Simulation summary

## Ca2HfZrO6 [P4_2/n]
G0W0 with spin-orbit coupling results
calculated band gap E_g: 6.4 eV

## BiInHf2O8 [P2]
DFT (r2SCAN) results
calculated band gap E_g: 2.0 eV

## LiPaN2 [P2/m]
hybrid DFT (HSE06) results
calculated band gap E_g: 2.8 eV

## Be2HfF8 [P-4n2]
G0W0 with spin-orbit coupling results
calculated band gap E_g: 12.2 eV

## TeO3 [Im-3]
DD-RSH-CAM with spin-orbit coupling results
calculated band gap E_g: 4.0 eV
expt.: TeO3 (VF3-type rhombohedral (phase I, beta-TeO3), R-3c): band gap = 3.25 eV (powder)

## HfW2GaC2 [P63/mmc]
DFT (r2SCAN) results
calculated band gap E_g: 0.0 eV

## Ba(BF4)2 [P-4n2]
hybrid DFT (HSE06) results
calculated band gap E_g: 10.1 eV

## NiTi2Te6 [P-3m1]
DFT (r2SCAN) results
calculated band gap E_g: 0.0 eV

## Tl2Ge2O7 [P21/c]
HSEsol results
calculated band gap E_g: 2.2 eV

## Fe11Co7Al2 [P-4m2]
DFT (r2SCAN) results
calculated band gap E_g: 0.0 eV

## Hf2SiB [I4_1md]
DFT (r2SCAN) results
calculated band gap E_g: 0.0 eV